Computed values

AuLaO2 (Pmmn, #59) | r2SCAN+rVV10 | volume per atom 17 A^3/atom
Li4CoMn2N3 (C2) | HSE06 | computed direct band gap 1.55 eV
orthorhombic BaBr2 (Pnma, #62) | PBE | volume per atom 35 A^3/atom; vs lab value: volume 33.90 Å³/atom (diffraction)
BeMgC (P4/nmm, #129) | diffusion Monte Carlo on cohesion (with LDA's fixed nodes, against r2SCAN+rVV10) | ΔE_coh (DMC − DFT) -0.35 eV/atom
IrK2O2 (I4/mmm, #139) | r2SCAN | mass density 5.00 g/cc | E_coh per atom 3.86 eV/atom
SrCoO3 (P42/mnm) | r2SCAN+U | site magnetic moment (max.) 2.41 μ_B | magnetisation μ0M 0.64 T | magnitude of the spin polarization at the Fermi level 47 % | energy change from FM to the most stable non-FM ordering 18 meV per magnetic atom; vs lab value: SrCoO3 (cubic perovskite, Pm-3m): ordered moment 2.1 μB (polycrystal, for Co, electrochemical synthesis), saturation moment per atom 0.5 μB
SrCaCuH6 (P63mc) | PBEsol | computed bandgap energy 0.0 eV
TlLuTeSe (R3m) | r2SCAN+rVV10 | volume per atom 30 A^3/atom
KTiF3 (I4/mcm) | r2SCAN+rVV10 | mass density 3.33 g/cc | energy relative to competing phases 108 meV per atom | E_coh per atom 4.85 eV/atom
Pt3Th2Si (P-1, #2) | r2SCAN | net spin moment 0.0 μB per atom
ZrLi2F6 (P4_2/mnm, #136) | r2SCAN | net spin moment 0.0 μB per atom
Ba2AuInO6 (Fm-3m) | HSE06 | computed bandgap energy 1.3 eV
Li3SbO4 (Cmmm, #65) | HSE06 | computed direct band gap 4.27 eV
N3Cl (Cmc2_1, #36) | HSE06 | computed bandgap energy 3.8 eV
AuLiS (Cmme, #67), gap: HSE06, wavelength: 589, thickness: 500 | r2SCAN+rVV10 with independent particles and HSE06's gap, at 589 nm | sub-direct-gap refractive index n(589 nm) 2.68 | optical birefringence at λ = 589 nm (provided ħω is below the direct bandgap) 0.431
ScCrN2 (R-3m) | r2SCAN | site magnetic moment (max.) 2.31 μ_B | magnetisation μ0M 0.00 T | energy change from FM to the most stable non-FM ordering -137 meV per magnetic atom
CsAgFeF6 (C2/c) | r2SCAN+U | volume per atom 17 A^3/atom; vs lab value: CsAgFeF6 (Pnma): volume 16.27 Å³/atom (diffraction)
TaBiO4 (Pnna, #52) | r2SCAN | ΔHf -2.4 eV/atom
YPt3B (I4mm) | r2SCAN | mass density 14.35 g/cc | energy relative to competing phases 34 meV per atom | E_coh per atom 6.44 eV/atom | total density of states (TDOS) at EF 0.33 per eV per atom
orthorhombic FeTe2 | r2SCAN+rVV10 | volume per atom 21 A^3/atom; vs lab value: volume 21.44 Å³/atom (diffraction)
AgKS (Pnma, #62) | HSE06 | computed bandgap energy 3.2 eV
thiospinel CrInFeS4 (Imma, #74) | r2SCAN (remark: the magnetic order is undecided) | site magnetic moment (max.) 3.32 μ_B | magnetisation μ0M 0.00 T | energy change from FM to the most stable non-FM ordering -103 meV per magnetic atom
Ag3Zr2F14 (C2/m) | PBE | site magnetic moment (max.) 0.55 μ_B | magnetisation μ0M 0.00 T | energy change from FM to the most stable non-FM ordering -15 meV per magnetic atom
CsFrSe2 (I-4m2, #119) | HSE06 | computed direct band gap 2.00 eV